Computed values

NiMo (P4/mmm)
functional: SCAN
remark: doubtful: it includes the strain energy of another functional's geometry
formation energy: 0.1 eV per atom

orthorhombic Al<sub>8</sub>MoTa<sub>2</sub>Ti (No. 44)
functional: PBEsol
formation energy: -0.3 eV per atom

rhombohedral C<sub>2</sub>SiTi (No. 160)
functional: PBEsol
remark: doubtful: it includes the strain energy of another functional's geometry
formation energy: -0.1 eV per atom

cubic Co<sub>3</sub>NiSi<sub>8</sub> (No. 221)
functional: PET-OMat-S (machine-learned potential)
formation energy: -0.4 eV per atom

rhombohedral AlIn<sub>2</sub>N<sub>4</sub>Sc (No. 160)
functional: PBE
remark: doubtful: it includes the strain energy of another functional's geometry
formation energy: -0.5 eV per atom

orthorhombic AsNbO<sub>4</sub> (No. 52)
functional: PBE
formation energy: -2.0 eV per atom

tetragonal C<sub>2</sub>Lu<sub>6</sub>SnZn (No. 123)
functional: PBEsol
formation energy: -0.6 eV per atom

trigonal MgSe<sub>3</sub>Zn<sub>2</sub> (No. 156)
functional: LDA
formation energy: -0.8 eV per atom

trigonal S<sub>3</sub>Se<sub>4</sub>TeTi<sub>4</sub> (No. 156)
functional: MACE-MPA-0 (machine-learned potential)
remark: doubtful: it includes the strain energy of another functional's geometry
formation energy: -1.0 eV per atom

monoclinic GeHfN<sub>4</sub>Sn<sub>2</sub> (No. 8)
functional: PET-OMat-S (machine-learned potential)
formation energy: -0.4 eV per atom

tetragonal Na<sub>4</sub>O<sub>4</sub>Ta (No. 87)
functional: SevenNet-0 (machine-learned potential)
formation energy: -1.8 eV per atom

NiAs-type molybdenum mononitride
functional: PBE
formation energy: -0.4 eV per atom
lab value: MoN (phase not stated): formation enthalpy -17 kcal/mol

orthorhombic Ba<sub>2</sub>Cl<sub>5</sub>Hf<sub>2</sub>Si (No. 71)
functional: PBEsol
formation energy: -1.6 eV per atom

cubic calcium titanate, started as Pm-3m
functional: WC
remark: doubtful: it includes the strain energy of another functional's geometry
formation energy: -3.3 eV per atom
lab value: CaTiO3 (α): formation enthalpy -1658.5 kJ/mol (298 K)

Ge3Si2C3 (Pm)
functional: PET-MAD-S 1.6 (machine-learned potential)
formation energy: 0.4 eV per atom

trigonal SSe<sub>3</sub>VZr (No. 156)
functional: LDA
remark: doubtful: it includes the strain energy of another functional's geometry
formation energy: -1.1 eV per atom

monoclinic CaP<sub>4</sub>Pd<sub>4</sub>Zr (No. 12)
functional: r2SCAN
formation energy: -0.8 eV per atom

rhombohedral Al<sub>2</sub>O<sub>6</sub>PbSn (No. 155)
functional: SevenNet-0 (machine-learned potential)
formation energy: -2.0 eV per atom

rhombohedral La<sub>2</sub>MgO<sub>6</sub>Ti (No. 148)
functional: revPBE
formation energy: -3.2 eV per atom

orthorhombic Fe<sub>3</sub>Ge<sub>8</sub>Mn (No. 21)
functional: SevenNet-0 (machine-learned potential)
formation energy: -0.1 eV per atom

monoclinic MoO<sub>6</sub>W (No. 11), P21/m order with 0% unlike pairs
functional: LDA
remark: doubtful: it includes the strain energy of another functional's geometry
formation energy: -2.3 eV per atom

tetragonal O<sub>5</sub>TaV (No. 107)
functional: r2SCAN
remark: doubtful: it includes the strain energy of another functional's geometry
formation energy: -2.6 eV per atom

cubic Pd<sub>2</sub>TiZn (No. 225)
functional: optB88-vdW
remark: doubtful: it includes the strain energy of another functional's geometry
formation energy: -0.6 eV per atom

monoclinic Al<sub>2</sub>In<sub>3</sub>Sb<sub>5</sub> (No. 5)
functional: PBE
formation energy: -0.1 eV per atom

rhombohedral As<sub>2</sub>B<sub>5</sub>P<sub>3</sub> (No. 160)
functional: LDA
formation energy: -0.3 eV per atom

cubic CdNi<sub>2</sub>O<sub>4</sub> (No. 227)
functional: LDA
remark: doubtful: it includes the strain energy of another functional's geometry
formation energy: -1.2 eV per atom

WO3 (P1)
functional: PBE
formation energy: -2.1 eV per atom
lab value: WO3 (P21/c): formation enthalpy -842.9 kJ/mol

cubic Br<sub>6</sub>CuNa<sub>2</sub>Pb (No. 225)
functional: PBEsol
formation energy: -1.0 eV per atom

HfNbZr2O8 (#121)
functional: PBEsol
formation energy: -3.2 eV per atom

YInN2 (R-3m)
functional: r2SCAN
remark: doubtful: it includes the strain energy of another functional's geometry
formation energy: -1.0 eV per atom

monoclinic Al<sub>2</sub>GaInSb<sub>4</sub> (No. 8)
functional: r2SCAN
remark: doubtful: it includes the strain energy of another functional's geometry
formation energy: -0.2 eV per atom

HfZrI4Cl4 (P2)
functional: LDA
remark: doubtful: it includes the strain energy of another functional's geometry
formation energy: -1.7 eV per atom